KBi(SO4)Cl2 (P212121): theory against experiment

Volume: experiment: 19.92 Å³/atom (293 K, diffraction) | calculated: DFT-r2SCAN 19.91 Å³/atom